Computed values

DFT (PBEsol) predicts that GeSiTi in C2/c, no. 15 has a separation of the closest pair of atoms of 2.555 Å.
DFT (PBE) gives Sc2PBr3 in P4/mmm a bulk modulus B0 of 54 GPa.
HSE06@PBE predicts that Si_Hf (site 2 of 2) in hafnium zirconium oxide (Hf3ZrO8) in Pmm2, no. 25 (sublattice concentration 1/6) has a calculated largest spacing between adjacent energy levels near the Fermi level of 6.132 eV and a calculated energy gap between occupied and unoccupied states of 6.132 eV.
HSE06@PBE predicts that the (11-20) face of gallium aluminum nitride (GaAlN2) in P3m1, no. 156 (7.9 Å slab) has a calculated bandgap of 3.28 eV.
PET-OMat-S (machine-learned potential) predicts that Cl substituting for Te in In4TeSeS2 in P3m1 (1 in 4) (remark: doubtful: it includes the strain energy of another functional's geometry) has an energy of substitution of -1.01 eV.
rev-vdW-DF2 predicts that neutral Sb_Te (next to 3 Ga) in GaGe2SbTe5 in P3m1, no. 156 (36-atom supercell) has an average outward relaxation of the first-neighbor shell around the defect of 0.008 Å and a largest displacement of a host atom of 0.114 Å.
DFT (PBEsol) predicts that rubidium sodium telluride (RbNaTe) in F-43m, no. 216 has a calculated bandgap of 1.90 eV.
rigid-ion Morse (force field) gives zirconium tin oxide (ZrSnO4) in P21/c, no. 14 a bulk modulus B0 of 255 GPa.
HSE06@PBE gives the (0001) face of corundum-type In2O3 (9.7 Å slab) a VBM depth below vacuum of 7.69 eV. Experimentally, In2O3 (Ia-3) has an ionisation energy of 8.15 eV.
DFT (PBEsol) gives the (11-20) surface of wurtzite MgTe in P63mc (11.4 Å film) a VBM depth below vacuum of 5.89 eV.
DFT-LDA gives GeLi4O4 in Cmcm, no. 63 a volume of 9.3 Å³/atom. Experimentally, it has a volume of 9.60 Å³/atom (diffraction).
DFT (PBE) predicts that the Co-Pd compound Co6Pd in C2/m, no. 12 has a net magnetic moment μ of 1.53 Bohr magnetons per atom.
r2SCAN meta-GGA gives In_Mo (site 1 of 2) in δ-MoN in P63mc, no. 186 (sublattice concentration 1/16) (remark: doubtful: it includes the strain energy of another functional's geometry) an energy of substitution of 3.51 eV.
PBE+D3(BJ) predicts that a two-dimensional crystal of ClCuPSb in P3m1, no. 156 (3L) has a cleavage energy Ecl of 0.86 J/m2.
HSE06 hybrid DFT predicts that beryllium cadmium zinc selenide (Be2CdZnSe4) in Cm, no. 8 has a calculated bandgap of 3.01 eV.
r²SCAN+D3(BJ) gives a two-dimensional crystal of hafnium titanium sulfide (Hf2TiS6) in C2/m, no. 12 (2L) an electron affinity (EA) of 5.62 eV.
DFT (PBE) gives the (11-20) surface of CoFe in P-6m2 (6.1 Å film) a DOS within ~0.2 eV of EF of 1.063 states/eV per atom and a spin polarization near EF of -64.10 %.
PBE+D3(BJ) gives the (100) surface of MgSiO3 in C2/m (5.2 Å film) a VBM depth below vacuum of 6.34 eV.
DFT (PBEsol) predicts that neutral v_Te (next to 3 Sb and 3 Te) in GeSb2Te4 in R-3m, no. 166 (28-atom supercell, referenced to the pure elements) has an E_f of 0.69 eV.
DFT (PBEsol) gives the Al-Cu compound AlCu in P4/mmm, no. 123 a volume of 13.1 Å³/atom. In experiments on AlCu (C2/m), the volume is 14.03 Å³/atom (diffraction).
DFT (PBE) predicts that CGe6Si3 in Cm, no. 8 (remark: doubtful: it includes the strain energy of another functional's geometry) has an E_f of 0.24 eV per atom.
PBE+D3(BJ) predicts that a two-dimensional crystal of Ga2SeTe in Cm, no. 8 (2L) has a cleavage energy Ecl of 0.34 J/m2.
BLYP predicts that the (001) face of rock salt HNi (11.2 Å slab) has an E_vac − EF of 4.05 eV.
DFT (PBE) predicts that the (001) surface of ReTe2 in Pa-3 (6.5 Å film) has a DOS within ~0.2 eV of EF of 0.576 states/eV per atom.